Simulation summary

| Formula | Space group | System | Functional | Remark | Result | experiment |
|---|---|---|---|---|---|---|
| UPt2Ge2 | I4/mmm | - | AM05 | doubtful: it includes the strain energy of another functional's geometry | heat of formation -0.41 eV per atom | - |
| W2S2TeSe | Imm2 | - | PBEsol | - | cell volume per atom 20.4 Å³/atom | - |
| MoFe2Ni5 | I4/mmm | - | SCAN+rVV10 | doubtful | computed E_gap 0.00 eV | - |
| BeMnO2 | I-42d | fixed BeCdO2 cell | PBEsol | - | elastic constant C44 85.34 GPa; largest local spin magnetic moment μ_spin 4.401 Bohr magnetons; ν (Hill average) 0.271; longitudinal acoustic velocity (polycrystalline average) 6.977 km s⁻¹; S-wave velocity of the polycrystalline material 3.914 km s⁻¹; Debye temperature (elastic) 594.0 K | - |
| TlC4O2F2 | P-1 | +1.5% uniaxial strain along [010] | B3PW91 | - | computed E_gap 4.38 eV | - |
| α-PbO2-type SnO2 | Pbcn | -4.5% biaxial strain in the (100) plane | HSE06 | - | computed E_gap 3.31 eV | SnO2 (Pbcn): band gap = 3.74 eV (film, optical transmission) |
| HfTi2Ta2N5 | R-3m | - | PET-OMat-S (machine-learned potential) | - | shear modulus (VRH average) 117.3 GPa; Young's modulus (Voigt–Reuss–Hill average) 309.0 GPa; elastic constant C11 422.8 GPa; elastic constant C12 178.7 GPa; elastic constant C13 235.4 GPa; elastic constant C33 388.9 GPa | - |
| AgCu2S2O10 | C2/m | -1% axial strain in the [010] direction | r²SCAN | - | computed E_gap 0.00 eV | - |
| BeMg3S2Te2 | R3m | - | HISS | - | computed E_gap 2.75 eV | - |
| Al2SeS | R3m | - | LDA | - | hole effective mass (harmonic mean over directions) 0.460 m_e | - |
| IrCuO4 | I4_1md | - | PET-OMat-S (machine-learned potential) | - | cell volume per atom 10.6 Å³/atom | - |
| InAlB2As4 | I-42m | - | MACE-MPA-0 (machine-learned potential) | without LO-TO splitting | maximum zone-center phonon frequency (no LO-TO splitting) 390 cm-1 | - |